## cubic Ag (Fm-3m)
PBE results
density of states N(E) averaged over approximately E<sub>F</sub> ± 0.4 eV: 0.284 states/eV per atom
Voigt–Reuss–Hill shear modulus: 31.08 GPa
isotropic Young's modulus in the Voigt–Reuss–Hill (VRH) scheme: 84.25 GPa
elastic stiffness c11: 115.6 GPa
elastic stiffness c12: 87.69 GPa
elastic stiffness c44: 52.72 GPa
experiment: shear modulus = 30.3 GPa (293 K, isotropic aggregate), Young's modulus = 76 GPa (fcc), C11 = 120 GPa (fcc, single crystal, 298 K), C12 = 93 GPa (cubic, single crystal, 298 K, adiabatic), C44 = 46.4 GPa (single crystal, 300 K, ultrasonic pulse-echo)

## Li3Al2 (R-3m), Zn substituting for Al, 25% Zn
PBEsol results
density of states N(E) averaged over approximately E<sub>F</sub> ± 0.4 eV: 0.243 states/eV per atom

## monoclinic ordered PtNiGe<sub>0.75</sub>Si<sub>1.25</sub> (Pm)
PBE results
density of states N(E) averaged over approximately E<sub>F</sub> ± 0.4 eV: 0.281 states/eV per atom

## monoclinic TiSn<sub>3</sub>Se<sub>8</sub> (P2/m)
r²SCAN+rVV10 results
density of states N(E) averaged over approximately E<sub>F</sub> ± 0.4 eV: 0.256 states/eV per atom